Computed values

Formula & Space group & Functional & Remark & ΔE$_{f}$ [eV atom⁻¹] & experiment \\
\hline
LaIn$_{2}$Ge$_{2}$ & P$\bar{3}$m1 & HSE06 & - & -0.42 & - \\
Si$_{4}$Ge$_{2}$SnC & Cm & revTPSS & doubtful: it includes the strain energy of another functional's geometry & 0.37 & - \\
CaNi$_{3}$Zn$_{2}$ & P6/mmm & revTPSS & doubtful: it includes the strain energy of another functional's geometry & -0.22 & - \\
ordered Nb$_{3}$Mo$_{0.5}$W$_{1.5}$ & Amm2 & PET-OMAD-S (machine-learned potential) & - & -0.05 & - \\
RbTlHfF$_{6}$ & P312 & vdW-DF3-opt2 & - & -3.27 & - \\
MgCdSn$_{2}$O$_{6}$ & R3 & LDA & doubtful: it includes the strain energy of another functional's geometry & -2.07 & - \\
Ba$_{2}$SrAs$_{2}$ & P$\bar{3}$m1 & r2SCAN & - & -1.29 & - \\
LaMo$_{2}$B$_{2}$N & I4/mmm & HSE06 & doubtful: it includes the strain energy of another functional's geometry & -0.53 & - \\
W$_{2}$MoSiC$_{4}$ & P3m1 & AM05 & - & 0.43 & - \\
Zr4Te3Se & I4mm & SOGGA11 & doubtful: it relaxed to a cell whose proportions differ from the given one's by over 8% & -1.17 & - \\
Mg$_{5}$ZnO$_{6}$ & P$\bar{6}$m2 & SevenNet-0 (machine-learned potential) & - & -2.47 & - \\
Mg$_{2}$YAg & F$\bar{4}$3m & optB86b-vdW & - & -0.20 & - \\
NaGeSb & R3m & PBEsol & - & -0.18 & - \\
Ga$_{4}$GeSb$_{2}$Te & I$\bar{4}$2m & PBEsol & - & -0.14 & - \\
AgScMnCl$_{6}$ & P312 & LDA & doubtful: it includes the strain energy of another functional's geometry & -1.57 & - \\
YPdP & F-43m & TM & - & -0.98 & - \\
K2HOCl & P21/m & PBEsol+D3 & - & -1.88 & - \\
Ba$_{3}$MgO$_{4}$ & R$\bar{3}$c & LDA & doubtful: it includes the strain energy of another functional's geometry & -2.71 & - \\
CuAsS & P-3m1 & r2SCAN+SOC & - & -0.17 & CuAsS (Pnma): formation enthalpy = -64.3 kJ/mol (at 298 K, by electromotive force measurements) \\
SrB$_{2}$Te$_{4}$ & Cccm & PBEsol & - & -0.26 & - \\
YRu$_{2}$Ga$_{2}$C & P4/mmm & PBEsol & - & -0.44 & - \\
Mg$_{4}$GeS$_{5}$ & I4 & PBEsol & - & -1.24 & - \\
Ti$_{2}$NbZn & I4/mmm & PET-OMat-S (machine-learned potential) & - & -0.09 & - \\
V$_{3}$Pd$_{2}$ & I4/mmm & rev-vdW-DF2 & doubtful: it includes the strain energy of another functional's geometry & -0.22 & - \\
CsNaLiSb & R3m & HSE06 & - & -0.53 & - \\
Cs$_{3}$PS$_{3}$ & R3m & TM & - & -1.06 & - \\
Y$_{2}$HfInN & P4/mmm & r2SCAN & - & -1.03 & - \\
SrCu$_{2}$GeP & I4mm & PBEsol & - & -0.53 & - \\
Mg$_{2}$Ge$_{2}$As$_{3}$P & C2 & LDA & - & -0.25 & - \\
KLuO$_{2}$ & P6$_{3}$/mmc & r2SCAN & - & -3.05 & - \\
Ir$_{2}$NiAu$_{2}$ & R$\bar{3}$m & PET-OMat-S (machine-learned potential) & - & 0.20 & - \\
Cd2Sn4Se5Te & P3m1 & SCAN & doubtful: it includes the strain energy of another functional's geometry & -0.39 & - \\